First-principles data

compound, symmetry, lab value, functional, V/N [Å^3/atom]
YRu2, P63/mmc, -, r²SCAN, 18
MnAl, P4/nmm, -, PBE, 13
orthorhombic GaCdCu₃S₄, Fmm2, -, r²SCAN, 19
orthorhombic Tm₂BaO₄, Pnma, -, r²SCAN, 15
trigonal AgYTe₂, P3m1, -, r2SCAN+rVV10, 31
ilmenite-type BiNaO₃, -, volume = 14.30 Å³/atom (diffraction), r²SCAN, 14
CsPt2Au, R-3m, -, r²SCAN, 29
cubic Al₄LaBa, F4̄3m, -, r²SCAN, 24
tetragonal IrAcSi, I4₁md, -, r²SCAN, 23
La2Cu2Pb, P4/mbm, -, r²SCAN, 25
tetragonal LuLiO₂, I4₁/amd, -, rev-vdW-DF2, 12
monoclinic NaVO₃·H₂O, P2₁, -, r²SCAN, 12
tetragonal Mg₁₃Sc₄Nd₃, P4mm, -, r²SCAN, 25
tetragonal CuLaOS, P4/nmm, volume = 17.00 Å³/atom (diffraction), HSE06, 17
monoclinic TaTmSr₂O₆, P2₁/c, volume = 13.90 Å³/atom (diffraction), r²SCAN, 14
tetragonal YbRaSbH, P4/nmm, -, r2SCAN+rVV10, 28
tetragonal Ti₂NdCsO₆, P4/mmm, -, PBEsol, 16
cubic ZnNH, P2₁3, -, r²SCAN, 12
triclinic NaSbCl₂F₄, P1̄, -, r2SCAN+rVV10, 20
monoclinic Os₂W, P2₁/m, -, r²SCAN, 15
cubic PbMgLi₂, Fm3̄m, volume = 19.49 Å³/atom (diffraction), r²SCAN, 19
rhombohedral Y₄C₂PI, R3̄m, -, r2SCAN+rVV10, 21
tetragonal Al₂Co₂YC, P4/mmm, -, r²SCAN, 14
trigonal VRbTeO₆, P3, -, r2SCAN+U, 16